Within PET-OMat-S (machine-learned potential), MgS6Zn5 [#157] is found to have a ΔE_mix vs. P63mc ZnS and P63mc MgS of 5.472 meV atom⁻¹.

Within r2SCAN+D3(BJ), a 2D form of S3SeSn2 [#8] (1 layer) (remark: doubtful) is found to have a CBM depth below vacuum of 5.13 eV.

Within DFT (PBEsol), Br substituting for Cl (next to 2 K and 4 Rb) in K2RbCl3 [I4/mmm] (1 in 15) is found to have an energy of substitution of 0.34 eV.

GeSi3 [#115] was studied in GFN1-xTB (tight binding), where its volume equals 22.6 Å3/atom.

A 2D form of Ge2SSe [#11] (3 layers) was studied in HSE06@PBE, where its calculated minimum direct band gap equals 1.756 eV. Experimentally, bulk Ge2SSe (alloy, Pnma) has a smallest direct gap of 1.38 eV (polarised absorption and photoreflectance).

Within DFT (PBE), the AlGa2P3(11-20) surface [#156] (9.7 Å film) is found to have a nearest-neighbor distance averaged over all atoms of 2.360 angstrom, a z_max − z_min of the slab's atomic positions of 8.192 angstrom and a closest atom–atom distance of 2.335 angstrom.

LaZnPt4 [Cmmm] was studied in SevenNet-l3i5 (machine-learned potential), where its polycrystalline shear modulus in the Voigt-Reuss-Hill approximation equals 37.77 GPa, its polycrystalline Young's modulus (Hill) equals 104.4 GPa, its highest Γ-point phonon frequency of the simulation cell equals 224.8 cm^-1, its Voigt-Reuss-Hill Poisson ratio ν_VRH equals 0.382, its polycrystalline longitudinal sound velocity equals 3.692 km/s and its isotropic aggregate VS equals 1.615 km/s.

Within SevenNet-0 (machine-learned potential), Al2GaInO6 [#146] is found to have a polycrystalline shear modulus in the Voigt-Reuss-Hill approximation of 83.52 GPa, a polycrystalline Young's modulus (Hill) of 218.8 GPa, a highest Γ-point phonon frequency of the simulation cell of 654.9 cm^-1, a Voigt-Reuss-Hill Poisson ratio ν_VRH of 0.310, a polycrystalline longitudinal sound velocity of 7.426 km/s and an isotropic aggregate VS of 3.898 km/s.